{"formula": "AlCrO4Zn", "sg": "P4_122", "case": "(001) surface plane", "xc": "DFT (r2SCAN)", "remark": "may be polar", "surface energy [J m-2]": 2.02}
{"formula": "CGe2IrTa3", "sg": "Fd-3m", "xc": "DFT-PBEsol", "heat of formation [eV atom⁻¹]": -0.55}
{"formula": "AgO12Pd7", "sg": "P2/m", "case": "(11-2) surface plane", "xc": "DFT (r2SCAN)", "work function Φ [eV]": 5.91}
{"formula": "BaGe", "sg": "Cmcm", "xc": "r²SCAN+rVV10", "bulk elastic modulus [GPa]": 34}
{"formula": "BrHfIN2Zr", "sg": "Pm", "xc": "HSEsol", "calculated E_gap [eV]": 2.72}
{"formula": "Mn2N3Ta", "sg": "Cmc2_1", "xc": "DFT (r2SCAN)", "volume per atom [A^3/atom]": 13.0}
{"formula": "Br11VZr6", "sg": "P-1", "case": "(100) surface plane", "xc": "r²SCAN+rVV10", "surface energy [J m-2]": 0.16}
{"formula": "K2AgNbS4", "sg": "Fddd", "xc": "r²SCAN+rVV10", "theoretical density [g/cm^3]": 3.15, "energy above the convex hull of competing phases [meV atom⁻¹]": -4, "cohesive energy per atom [eV atom⁻¹]": 4.16}
{"formula": "La2MnNiO6", "sg": "P2_1/c", "xc": "r²SCAN+U", "largest atomic magnetic moment [Bohr magnetons]": 2.73, "μ0M [T]": 0.50, "ferromagnetic stabilization energy relative to the lowest competing magnetic order [meV per magnetic atom]": 30, "experiment": "saturation moment per atom = 0.42 μB (polycrystal, magnetization at 5 K); La2MnNiO6 (double perovskite): ordered moment = 3 μB (ceramic, for Mn, neutron diffraction)"}
{"formula": "TiGeO4", "sg": "Pmma", "xc": "r²SCAN+U", "calculated minimum direct band gap [eV]": 3.02}
{"formula": "BiMg16O32Zr7", "sg": "P2/m", "xc": "DFT (r2SCAN)", "volume per atom [A^3/atom]": 13.0}
{"formula": "Cs6K2BaTi2O9", "sg": "P-1", "xc": "DFT (r2SCAN)", "volume per atom [A^3/atom]": 23.7}
{"formula": "Mg2P4SiSn", "sg": "I-4", "case": "(102) surface plane", "xc": "DFT (r2SCAN)", "surface energy [J m-2]": 0.87}
{"formula": "S10Sc3Ta2", "sg": "P-1", "xc": "r²SCAN+D4", "shear modulus μ [GPa]": 22, "Young's modulus [GPa]": 55}
{"formula": "Bi2OS2", "sg": "P4/nmm", "case": "(001) surface plane", "xc": "r²SCAN+rVV10", "surface energy [J m-2]": 0.30}
{"formula": "CrF6Na", "sg": "Pnma", "xc": "r²SCAN+U+rVV10", "remark": "the magnetic order is undecided", "net magnetic moment μ [Bohr magnetons per atom]": 0.12}
{"formula": "O4Se3", "sg": "P3_121", "xc": "DFT (r2SCAN)", "electronic contribution to the dielectric constant from r2SCAN": 4.19}
{"formula": "Ga3AlN4", "sg": "Pm", "xc": "DFT (r2SCAN)", "shear modulus μ [GPa]": 118, "Young's modulus [GPa]": 296}
{"formula": "Li6Se8Si3Te2Zn", "sg": "C2", "xc": "the study of doping limits (r²SCAN+rVV10, against HSE06's band edges)", "VBM-referenced Fermi energy at the hole-doping limit [eV]": 1.01, "n-type pinning energy below the CBM [eV]": 1.47, "lower of the n-type and p-type doping limits [eV]": 1.01}
{"formula": "As2CsGaLiRb", "sg": "Pbcm", "xc": "HSE06+D3", "calculated minimum direct band gap [eV]": 1.75, "calculated fundamental gap including spin–orbit effects [eV]": 1.68, "theoretical density [g/cm^3]": 4.76, "energy above the convex hull of competing phases [meV atom⁻¹]": 4}
{"formula": "Cl6Li3Sc", "sg": "P6_3/mcm", "xc": "r²SCAN+rVV10", "volume per atom [A^3/atom]": 20.2}
{"formula": "AlLaMnO6Sr", "sg": "F-43m", "xc": "DFT-PBEsol", "heat of formation [eV atom⁻¹]": -2.88}
{"formula": "WAs2Te2", "sg": "P3m1", "xc": "r²SCAN+rVV10", "calculated minimum direct band gap [eV]": 1.09}
{"formula": "ArXe35", "sg": "P-6m2", "case": "(10-12) surface", "xc": "r²SCAN+rVV10", "surface energy [J m-2]": 0.07}